r²SCAN+D3(BJ) gives tetragonal Sb$_{3}$S$_{3}$O$_{2}$ (I4/mmm) (-4.5% (001) biaxial strain, out-of-plane dimension fixed) a mean distance to the nearest neighbour of 2.286 Å, a shortest distance from Sb to its first shell of neighbours of 2.207 Å and a longest distance from Sb to its first shell of neighbours of 2.594 Å. TPSS gives tetragonal AgAlSiS$_{4}$ (I$\bar{4}$) a calculated band gap of 3.05 eV. DFT-LDA gives Pb3Se4 (C2/m) a density of states within about 0.2 eV of the Fermi level of 0.543 states/eV per atom. rVV10 predicts that orthorhombic CBr$_{3}$F (Pnma) has a volume of 25.1 Å³/atom. r²SCAN+D3(BJ) gives monoclinic C$_{16}$H$_{6}$S$_{6}$ (C2/c) (at 3 GPa) a calculated band gap of 1.26 eV. DFT-LDA gives rhombohedral Sc$_{2}$FeCo$_{3}$ (R$\bar{3}$m) a density of states within about 0.2 eV of the Fermi level of 0.984 states/eV per atom, a spin polarisation near the Fermi level of -16.81 % and a largest spin moment on one atom of 1.453 μB. HSE03 gives orthorhombic HfSe$_{3}$ (Cmcm) (biaxially strained by +1% in the (010) plane) a calculated smallest direct gap of 1.085 eV. rev-vdW-DF2 predicts that triclinic ordered AlSBr$_{0.25}$Cl$_{0.25}$I$_{0.5}$ (P1) has a mean electron effective mass of 0.53 m_e. PET-OMat-S (machine-learned potential) gives hexagonal Lu$_{6}$NiIn$_{2}$ (P$\bar{6}$2m) a formation energy of -0.35 eV/atom. r²SCAN-L gives cubic ordered Cs$_{0.5}$Rb$_{0.5}$CuH$_{2}$ (F$\bar{4}$3m) a hole mass (harmonic mean over directions) of 0.876 m_e. Experimentally, Sb (Fm-3m) has a volume of 24.49 Å³/atom (diffraction). SevenNet-l3i5 (machine-learned potential) gives cubic Sb (Fm$\bar{3}$m) a volume of 27.4 Å³/atom. DFT-LDA predicts that β-Li$_{3}$PO$_{4}$ (-2% uniaxial strain parallel to [100]) has an energy relative to the unstrained cell of 1.236 meV/atom and a uniaxial stress, positive in tension of -2.189 GPa. rSCAN gives tetragonal LiBSe$_{2}$ (I$\bar{4}$2d) (-0.5% uniaxial strain parallel to [001]) an onset of strong absorption (10 per μm) of 4.149 eV, a reflectance at 589 nm of 20.03 %, a refractive index at 589 nm of 2.620, an extinction coefficient at 589 nm of 0.000, a refractive index at 193 nm of 2.531 and an extinction coefficient at 193 nm of 2.503. DFT (PBEsol) gives rhombohedral MnCu$_{2}$TeO$_{6}$ (R3) a formation energy of -0.94 eV/atom. optB88-vdW gives trigonal NiAgB$_{2}$F$_{8}$ (P$\bar{3}$m1) (lattice parameters set to PdAgB$_{2}$F$_{8}$ values) a density of states within about 0.4 eV of the Fermi level of 0.312 states/eV per atom, a spin polarisation near the Fermi level of -74.02 % and a largest spin moment on one atom of 1.212 μB. DD-RSH-CAM gives Ti2P2O9 (P21/c) (+1.6% uniaxial strain along [010], other dimensions held) a calculated smallest direct gap of 7.337 eV. DFT (PBEsol) predicts that tetragonal MnFe$_{4}$Co$_{2}$Ni (I4/mmm) has a lowest optical phonon at the zone centre (negative if imaginary) of 96.76 cm⁻¹. PET-OMat-S (machine-learned potential) predicts that tetragonal WPdNi$_{6}$ (P4/mmm) has a volume of 11.9 Å³/atom. DFT (PBEsol) predicts that monoclinic TlRbK$_{2}$Cl$_{4}$ (P2/m) (remark: doubtful) has a hole mass (harmonic mean over directions) of 1.682 m_e. HSE06+D3(BJ) gives C12H8AgN5O3 (C2) (at 3 GPa) a mean electron effective mass of 1.89 m_e. DFT-LDA predicts that cubic Ag$_{3}$VTe$_{4}$ (P$\bar{4}$3m) (remark: doubtful: it includes the strain energy of another functional's geometry) has a formation energy of -0.03 eV/atom. SevenNet-l3i5 (machine-learned potential) gives tetragonal Fe$_{5}$Si$_{7}$ (I4mm) (biaxially strained by -3% in the (001) plane) an energy relative to the unstrained cell of 18.25 meV/atom and a mean in-plane stress, positive in tension of -8.217 GPa. DFT (PBEsol) gives tetragonal La$_{2}$P (I4/mmm) (biaxially strained by -0.75% in the (001) plane) a density of states within about 0.2 eV of the Fermi level of 1.239 states/eV per atom, an energy relative to the unstrained cell of 1.288 meV/atom and a mean in-plane stress, positive in tension of -0.975 GPa. HSE06+D3(BJ) predicts that triclinic C$_{5}$H$_{9}$NO$_{3}$S (P1) (at 3 GPa) has a lowest optical phonon at the zone centre (negative if imaginary) of 89.57 cm⁻¹.